Computed values

γ-P3N5 (Imm2), -2.4% uniaxial strain along [001] | DFT-PBEsol | atomic volume 9.1 Å^3/atom; vs expt.: unstrained P3N5 (Imm2): volume = 9.25 Å³/atom (diffraction)
WMo3S3Se5 (P3m1) | GFN1-xTB (tight binding) | atomic volume 18.9 Å^3/atom
KCuCl₂ (P4/mmm, tetragonal) | DFT-PBE | mass density 2.942 g/cc | mean nearest-neighbor separation 2.884 angstrom | lattice constant a 4.121 angstrom | c-axis lattice parameter 5.768 angstrom | mean distance between the potassium site and the 6 closest atoms 2.904 angstrom
HfSSe, ultrathin sheet | DFT-r2SCAN | mean nearest-neighbor separation 2.578 angstrom | geometric thickness (center to center of the outermost atoms) 3.163 angstrom | lattice constant a 3.703 angstrom | b 6.405 angstrom | mean distance between the hafnium site and the 6 closest atoms 2.605 angstrom
Ga₄Al₂N₃As₃ (P3m1, trigonal), -3% biaxial strain in the (0001) plane, other dimensions held | DFT-r2SCAN | density of states within about 0.4 eV of the Fermi energy 0.073 states/eV per atom | total energy per atom referenced to zero strain 23.49 meV/atom | mean biaxial stress (tension positive) -8.075 GPa
Zn₂NI, ultrathin sheet | PW91 (remark: doubtful) | CBM depth below vacuum 3.88 eV
FeNbAs₂Cl₂ (P6̄m2, hexagonal) | DFT (LDA) | density of states within about 0.2 eV of the Fermi energy 0.631 states/eV per atom | largest atomic spin magnetic moment 0.000 Bohr magnetons
Pb6HgZnS8 (P2/m) | HSE06@PBE | calculated band gap 1.55 eV
Ti₂Pt₃SSe₉ (P3m1, trigonal) | PBE+D3(BJ) (remark: doubtful) | density of states within about 0.4 eV of the Fermi energy 0.324 states/eV per atom
Al4PAs2Sb (P3m1) | DFT-PBE | Debye temperature from elastic constants 368.8 K | hole effective mass (harmonic mean over directions) 0.271 m₀
EuSn₃ (P4/mmm, tetragonal) | DFT-PBEsol | lattice constant a 4.684 angstrom | c-axis lattice parameter 4.675 angstrom | mass density 8.227 g/cc | mean nearest-neighbor separation 3.309 angstrom
Nb₂CN (R3̄m, rhombohedral), -0.8% uniaxial strain along [0001] | PET-MAD-S 1.6 (machine-learned potential) (remark: without LO-TO splitting) | top zone-centre optical mode 617 cm^-1
kotoite-type Mg₃B₂O₆, -1.5% biaxial strain in the (010) plane | DFT-PBEsol | calculated band gap 5.40 eV
2H-molybdenum ditelluride (P6₃/mmc, hexagonal), +3.6% uniaxial strain along [1-100] | r²SCAN+rVV10 | minimum optical phonon frequency ω_min at the Γ point (imaginary modes negative) 22.71 cm^-1
AuCu₂ (P3̄m1, trigonal) | DFT (LDA) (remark: without LO-TO splitting) | top zone-centre optical mode 247 cm^-1
NbVW₂ (Cm, monoclinic) | DFT-PBE | density of states within about 0.4 eV of the Fermi energy 0.791 states/eV per atom | isotropic shear modulus μ (Hill approximation) 73.43 GPa | Young's modulus E in the Hill approximation 199.6 GPa | maximum phonon frequency at Γ (simulation cell) 274.7 cm^-1 | energy per atom referenced to the P2/m-ordered phase with 50% unlike pairs -1.081 meV/atom | polycrystalline Poisson's ratio ν (Hill average) 0.359